First-principles data

## Mg8S7Se in P3m1, trigonal
r2SCAN results
m_h* (harmonic average over directions): 0.761 mₑ

## MoCo2 in Fd-3m, cubic
LDA results
remark: doubtful
E_f: -0.06 eV atom⁻¹

## HgGeSeTe in P4/mmm, tetragonal, cell parameters taken from HgSnSeTe
r2SCAN results
calculated energy gap: 0.00 eV

## AlSbO4 in P3221, trigonal
SevenNet-l3i5 (machine-learned potential) results
mean atomic volume: 16.1 Å³ per atom

## NbWCN in Pmm2, orthorhombic
PBEsol results
E_f: -0.75 eV atom⁻¹

## PtPd2NiSi4 in Pm, at 4.5 GPa
PBE results
density of states N(E) averaged over approximately E_F ± 0.2 eV: 0.275 states/eV per atom

## Bi2O2S in I4/mmm, tetragonal
PBE results
mean atomic volume: 18.3 Å³ per atom

## CaMnBi2 in P4/nmm, tetragonal, under +3% shear between [110] and [001]
r2SCAN results
remark: not the ground state
magnetization M: 1.09 Bohr magnetons per atom

## Cs4MnAs2Cl12 in R-3m, rhombohedral, uniaxial strain ε = +1.5% along [1-100]
PET-OMat-S+D3(BJ) (machine-learned potential) results
E_strain: 0.523 meV/atom
applied uniaxial stress (σ > 0 for tension): 0.372 GPa

## ThCo2Ge2 in P4/nmm, tetragonal, AFM stacking of FM (100) layers
PBEsol results
density of states N(E) averaged over approximately E_F ± 0.2 eV: 0.915 states/eV per atom
E − E(FM start): 1.28 meV per Co atom

## Mg7Ti in P-6m2
PBE results
lattice constant a: 6.356 Å
unit cell dimension c: 5.013 Å
density: 2.064 g/cm³
mean distance to the closest neighbouring atom: 3.094 Å
shortest Ti–neighbor distance in the first coordination shell: 3.072 Å
longest center-to-vertex distance in the Ti coordination polyhedron: 3.178 Å

## Cr6Cu2CN in Fm-3m, cubic, (111) in-plane biaxial strain of +1.2%
PBEsol results
mean atomic volume: 10.7 Å³ per atom

## Pb3GeSe4 in P4/mmm, tetragonal
SevenNet-0 (machine-learned potential) results
bulk elastic modulus: 44 GPa

## YGa2N3 in P3m1, trigonal
PBEsol results
remark: doubtful: it includes the strain energy of another functional's geometry
E_f: -0.76 eV atom⁻¹

## NiAs-type CrTe in P63/mmc, spins ferromagnetic
PBE results
mean atomic volume: 23.2 Å³ per atom
experiment: CrTe (P63/mmc): volume 21.31 Å³/atom (diffraction)

## NbSiC2 in P63mc, hexagonal
r2SCAN results
density of states N(E) averaged over approximately E_F ± 0.2 eV: 0.390 states/eV per atom

## Co3NiSi8 in Pmmm, orthorhombic, uniaxial strain ε = +1% along [001]
SevenNet-l3i5 (machine-learned potential) results
mean atomic volume: 12.9 Å³ per atom

## InGa2PAs2 in P3m1, +1% uniaxial strain along [11-20]
GFN1-xTB (tight binding) results
mean atomic volume: 24.1 Å³ per atom

## Ga3AlN4 in R-3m, -0.75% biaxial strain in the (0001) plane
PBE results
mean atomic volume: 9.3 Å³ per atom

## PbFe2TiO6 in R3, rhombohedral
PET-OMat-S (machine-learned potential) results
remark: without LO-TO splitting
highest Γ-point phonon frequency: 635 cm^-1

## HgCr2S4 in Fd-3m, cubic, uniaxial strain ε = -2% along [001]
PBEsol results
density of states N(E) averaged over approximately E_F ± 0.4 eV: 0.093 states/eV per atom
spin polarization near the Fermi level: 39.55 %
largest local spin magnetic moment μ_spin: 2.647 μ_B
E_strain: 1.401 meV/atom
applied uniaxial stress (σ > 0 for tension): -1.173 GPa
experiment: unstrained HgCr2S4 (Fd-3m): ordered moment 2.71 μB (for Cr, 4.2 K)

## HfZrPtAl in F-43m, on the lattice of HfZrNiAl
PBEsol results
density of states N(E) averaged over approximately E_F ± 0.2 eV: 1.447 states/eV per atom
average Fermi velocity: 2.555 10⁵ m/s

## KScTi2O6 in Amm2
r2SCAN results
E_f: -3.20 eV atom⁻¹

## PbTe, ultrathin sheet
WC results
m_h* (harmonic average over directions): 0.432 mₑ

## Ga2AlN3 in Cc, monoclinic, (001) in-plane biaxial strain of -3%
PBE+D3(BJ) results
calculated energy gap: 2.49 eV
experiment: Ga2AlN3 (alloy, P63mc): band gap 4.09 eV (film, photoluminescence peak)

## Ni
PET-OMat-S (machine-learned potential) results
bulk elastic modulus: 207 GPa
experiment: bulk modulus 177.3 GPa (293 K, unmagnetised, soft)

## Ni2H in R-3m, -1% uniaxial strain along [0001]
PET-OMat-S (machine-learned potential) results
mean atomic volume: 7.8 Å³ per atom

## TiYAl2O6 in P-3m1, +6.75% shear strain between [1-100] and [0001]
PBE results
magnetization M: 0.10 Bohr magnetons per atom

## Pb4SSeTe2 in C2/m, -1.5% uniaxial strain along [100]
LDA results
longest center-to-vertex distance in the S coordination polyhedron: 2.959 Å
average transverse strain: 0.530 %

## W4Te3S5, ultrathin sheet, ε_biax = -0.75% in plane
SCAN results
remark: doubtful
WF: 5.15 eV

## AlPbTe in R-3m
LDA results
mean atomic volume: 30.8 Å³ per atom

## Ge2BiGaS5 in P3m1, trigonal
HSE06@PBE results
calculated minimum vertical band gap: 0.955 eV